* Al₃Ta₃N₈ [P6̄, no. 174], under 15 GPa: PET-OMAD-S (machine-learned potential) average volume per atom 12.6 A^3/atom
* K4ZnCSe [R3m], -3% biaxial strain in the (0001) plane: PET-OMat-S (machine-learned potential) average volume per atom 30.9 A^3/atom
* ordered CoNiSi₀.₅Ge₀.₅ [P6̄m2, no. 187]: PET-OMat-S (machine-learned potential) average volume per atom 11.3 A^3/atom
* stannite-type CuZn₂GaS₄, uniaxial strain ∥ [001]: +2%: DFT-PBEsol average volume per atom 18.8 A^3/atom [lab value: unstrained CuZn2GaS4 (I-42m): volume 19.03 Å³/atom (299 K, diffraction)]
* TaVC2 [P4/mmm]: optB86b-vdW average volume per atom 10.2 A^3/atom
* Zn3InGaO6 [R3m]: SevenNet-0 (machine-learned potential) average volume per atom 12.3 A^3/atom
* MoAsI [Pnma, no. 62], under 6 GPa: PBE+D3(BJ) average volume per atom 20.5 A^3/atom
* Ni₂SnBi [P6̄m2, no. 187], under 4 GPa: SevenNet-l3i5 (machine-learned potential) average volume per atom 17.9 A^3/atom
* SbB₂As₃ [P6̄m2, no. 187], ε_biax = +2% in the (0001) plane: PBE+D3(BJ) average volume per atom 21.5 A^3/atom
* cubic hafnium oxide [Fm3̄m, no. 225]: DFT-PBEsol average volume per atom 10.7 A^3/atom [lab value: volume 11.15 Å³/atom (diffraction)]
* Sc2GeSiO7 [Cm]: rigid-ion Morse (force field) average volume per atom 12.1 A^3/atom
* CdZn₂O₃ [Cm, no. 8], uniaxial strain ∥ [010]: +2%: PET-OMat-S (machine-learned potential) average volume per atom 13.9 A^3/atom
* TaNb₅P₆ [Imm2, no. 44]: PET-OMAD-S (machine-learned potential) average volume per atom 15.6 A^3/atom
* Sr₂HfNbO₆ [P4/mmm, no. 123], under 5 GPa: BLYP average volume per atom 13.8 A^3/atom
* ordered Ta₀.₇₅Nb₀.₂₅S₁.₇₅Se₀.₂₅ [P3m1, no. 156], ε_biax = +3% in the (0001) plane: PBE+D3(BJ) average volume per atom 19.6 A^3/atom
* Ge8S3Se4Te [Pm]: rev-vdW-DF2 average volume per atom 23.2 A^3/atom
* yttrium orthoaluminate (YAlO₃) [R3̄c, no. 167], ε_biax = -1% in the (0001) plane: PET-MAD-S 1.6 (machine-learned potential) average volume per atom 10.0 A^3/atom [lab value: unstrained YAlO3 (P63/mmc): volume 12.34 Å³/atom (diffraction)]
* aluminum antimonide (AlSb): DFT-PBE average volume per atom 30.3 A^3/atom [lab value: volume 28.86 Å³/atom (diffraction)]
* SnGe2Si3N8 [C2/m], +3.6% uniaxial strain along [100]: DFT-PBEsol average volume per atom 9.9 A^3/atom
* ZrO2 [Pca21]: rigid-ion Morse (force field) average volume per atom 11.4 A^3/atom [lab value: volume 11.28 Å³/atom (diffraction)]
* CuPt-ordered In2SbAs [R3m]: DFT-PBEsol average volume per atom 31.3 A^3/atom
* Co₂NiSi₆ [Cmmm, no. 65]: DFT-PBEsol average volume per atom 12.6 A^3/atom
* aluminum phosphide (AlP) [R3̄m, no. 166]: DFT-r2SCAN average volume per atom 15.0 A^3/atom
* La2NiZnSb4 [P-4m2]: DFT-PBE average volume per atom 25.7 A^3/atom